First-principles data

CoNiSb (space group F-43m) was studied in r2SCAN meta-GGA, where its cell volume per atom equals 16 Å³/atom. Within r2SCAN meta-GGA, ScAl<sub>31</sub>N<sub>32</sub> (space group P-43m) is found to have a cell volume per atom of 11 Å³/atom. In experiments on MgCuSb (F-43m), the volume is 19.55 Å³/atom (diffraction). Within r2SCAN meta-GGA, half-Heusler MgCuSb (space group F-43m) is found to have a cell volume per atom of 20 Å³/atom. MgV<sub>2</sub>O<sub>4</sub>(OH)<sub>4</sub> (space group C2) was studied in r2SCAN+rVV10, where its cell volume per atom equals 10 Å³/atom. LaMg<sub>2</sub>PN<sub>4</sub> (space group P3<sub>1</sub>21) was studied in r2SCAN meta-GGA, where its cell volume per atom equals 13 Å³/atom. Within r2SCAN meta-GGA, MnSiAsSe (space group I4/m) is found to have a cell volume per atom of 26 Å³/atom. Within r2SCAN meta-GGA, ordered Sn<sub>0.25</sub>Ge<sub>0.625</sub>Si<sub>0.125</sub> (space group C2/m) is found to have a cell volume per atom of 26 Å³/atom. K<sub>2</sub>PbCdSe<sub>4</sub> (space group I-42m) was studied in r2SCAN+rVV10, where its cell volume per atom equals 28 Å³/atom. ordered Mg<sub>0.5</sub>Hg<sub>0.5</sub>SiP<sub>2</sub> (space group I-4) was studied in r2SCAN+rVV10, where its cell volume per atom equals 21 Å³/atom. Within r2SCAN meta-GGA, Na<sub>2</sub>CdGeO<sub>4</sub> (space group I-42m) is found to have a cell volume per atom of 14 Å³/atom. Experimentally, BaHgO2 (P6322) has a volume of 20.59 Å³/atom (diffraction). BaHgO<sub>2</sub> (space group P6<sub>3</sub>22) was studied in r2SCAN+rVV10, where its cell volume per atom equals 21 Å³/atom. Within r2SCAN+rVV10, Cu<sub>2</sub>Zn<sub>2</sub>Ge<sub>3</sub>I<sub>12</sub> (space group P-1) is found to have a cell volume per atom of 34 Å³/atom. Within r2SCAN+rVV10, AlGeTe (space group P3m1) is found to have a cell volume per atom of 28 Å³/atom. Within DFT (PBEsol), WPd (space group Pmma) is found to have a cell volume per atom of 15 Å³/atom. Ti<sub>3</sub>HgC<sub>2</sub> (space group P6<sub>3</sub>/mmc) was studied in r2SCAN meta-GGA, where its cell volume per atom equals 13 Å³/atom. Within DFT (PBEsol), LaHf<sub>2</sub>NbN<sub>4</sub> (space group R-3m) is found to have a cell volume per atom of 12 Å³/atom.